ZnTe [Pnma]
functional: r2SCAN
hole mass (harmonic mean over directions): 0.342 m_e
expt.: ZnTe (zinc blende, F-43m): hole mass = 0.6 m_e (single value)

Cu3AgPd2 [Fddd]
functional: PBEsol
density of states within about 0.4 eV of the Fermi level: 0.380 states/eV per atom
shear modulus (Hill average): 40.83 GPa
Young's modulus (Hill average): 113.4 GPa
energy relative to the I4/mmm structure: 26.83 meV/atom
Poisson's ratio (Hill average): 0.388
longitudinal speed of sound in a polycrystal: 4.598 km/s

YSc2Hf3N6 [C2/m]
functional: r2SCAN
volume: 11.9 Å³ per atom

Hf5LaN4 [C2/m]
functional: r2SCAN
formation energy: -1.42 eV per atom

Te2PtS6 [C2/m]
functional: HSE06+D3
volume: 24.4 Å³ per atom

Pt7V [Fm-3m]
functional: PBEsol
formation energy: -0.21 eV per atom

UBC [Cmcm], +0.8% (001) biaxial strain
functional: r2SCAN
calculated band gap: 0.00 eV

Ru3PtAl4 [R-3m], -0.75% biaxial strain in the (0001) plane
functional: r2SCAN
lattice constant a: 4.196 Å
lattice constant c: 20.85 Å
density: 9.498 g/cm³
mean distance to the nearest neighbour: 2.548 Å
shortest distance from Ru to its first shell of neighbours: 2.535 Å
longest distance from Ru to its first shell of neighbours: 3.013 Å

Al3In3P4As2 [P3m1]
functional: PBEsol
calculated smallest direct gap: 0.918 eV

Ga3In2P4As [Cm], uniaxial strain ∥ [100]: +2%, transverse dimensions constant
functional: MACE-MPA-0 (machine-learned potential)
energy relative to the unstrained cell: 3.658 meV/atom
uniaxial stress, positive in tension: 2.438 GPa

Ti3Se4 [C2/m], +2.4% shear strain between [010] and [001]
functional: r2SCAN-L
calculated band gap: 0.00 eV
expt.: unstrained Ti3Se4 (C2/m): band gap = 0 eV (metallic, no gap)

Mn2NiCo [P-6m2], in the unit cell of CoNiPt2
functional: LDA
density of states within about 0.2 eV of the Fermi level: 1.411 states/eV per atom
spin polarisation near the Fermi level: -45.08 %
largest spin moment on one atom: 3.378 μB

AlGaCu2O4 [P-3m1]
functional: r2SCAN
electron effective mass: 0.56 electron masses

LiRu2Mn [R-3m], at 12 GPa
functional: PBEsol
density of states within about 0.4 eV of the Fermi level: 0.971 states/eV per atom
largest spin moment on one atom: 1.179 μB

HfSb2 [Pnma]
functional: MACE-MPA-0 (machine-learned potential)
bulk modulus: 99 GPa

NbPt3 [Pm-3m]
functional: r2SCAN
volume: 15.7 Å³ per atom
expt.: NbPt3 (P21/m): volume = 15.35 Å³/atom (diffraction)

Pt3In7 [Im-3m]
functional: r2SCAN
volume: 21.5 Å³ per atom
expt.: volume = 20.95 Å³/atom (293 K, diffraction)

AlIn5As6 [Pm]
functional: BEEF-vdW
volume: 29.0 Å³ per atom

rock-salt KCl [Fm-3m]
functional: SevenNet-0 (machine-learned potential)
shear modulus (Hill average): 6.65 GPa
Young's modulus (Hill average): 17.08 GPa
elastic constant C11: 32.36 GPa
elastic constant C12: 3.67 GPa
elastic constant C44: 3.74 GPa
Poisson's ratio (Hill average): 0.285
expt.: shear modulus = 9.4 GPa (295 K, Voigt-Reuss-Hill average of measured elastic constants), Young's modulus = 25 GPa (cubic, polycrystal, 293 K), C11 = 40.78 GPa, C12 = 6.98 GPa (single crystal, 295 K), C44 = 6.25 GPa (single crystal, 293 K, ultrasonic), Poisson's ratio = 0.29 (rocksalt)

C8H12O4 [P-1], at 4 GPa
functional: HSE06+D3(BJ)
electron effective mass: 3.29 electron masses

YBi2S4Cl [C2/m]
functional: r2SCAN
mean distance from the Y site to its 6 nearest neighbours: 2.729 Å

In2ScAlO6 [C2/m]
functional: SevenNet-0+D3(BJ) (machine-learned potential)
lowest optical phonon at the zone centre (negative if imaginary): 28.47 cm⁻¹

MnP-type MoAs, +4.5% [001]/[010] shear strain
functional: HSE06
density of states within about 0.2 eV of the Fermi level: 0.372 states/eV per atom
energy relative to the unstrained cell: 7.958 meV/atom
shear stress: 3.285 GPa

C4H5BrN2O [P-1], -2% (001) biaxial strain
functional: r2SCANh
calculated band gap: 4.90 eV